Q: What does PBEsol+U give for CsLiMnTe$_{2}$ in No. 119 (+1.6% biaxial strain in the (001) plane) (remark: not the ground state)?
A: The total magnetic moment per atom is 1.00 μ_B/atom.

Q: What does BLYP+U give for NiWO4 in P2/c (+3% biaxial strain in the (100) plane, other dimensions held) (remark: not the ground state)?
A: The total magnetic moment per atom is 0.33 μ_B/atom.

Task: estimate the DFT (r2SCAN) result for HfZr2VN4 in Pmmm (on the lattice of HfZr2TiN4).
Answer: total magnetic moment per atom 0.27 μ_B/atom

Task: estimate the r2SCAN+SOC result for Co$_{2}$FeSi in No. 225.
Answer: total magnetic moment per atom 1.49 μ_B/atom
In experiments on it, the saturation moment per atom is 1.492 μB (L2_1 Heusler, 5 K, SQUID magnetometry).

Q: What does DFT (r2SCAN) give for Fe$_{2}$CoIr$_{6}$ in No. 162 (+4.5% biaxial strain in the (0001) plane)?
A: The total magnetic moment per atom is 0.93 μ_B/atom.

Task: estimate the DFT (PBEsol) result for Fr2MoOBr5 in I4mm.
Answer: total magnetic moment per atom 0.11 μ_B/atom

Q: What does hybrid DFT (HSE06) give for Sc$_{2}$VPd$_{3}$ in No. 10?
A: The total magnetic moment per atom is 0.53 μ_B/atom.

Task: estimate the LDA (VWN) result for γ′-TiCo$_{3}$ (+0.75% biaxial strain in the (001) plane).
Answer: total magnetic moment per atom 0.00 μ_B/atom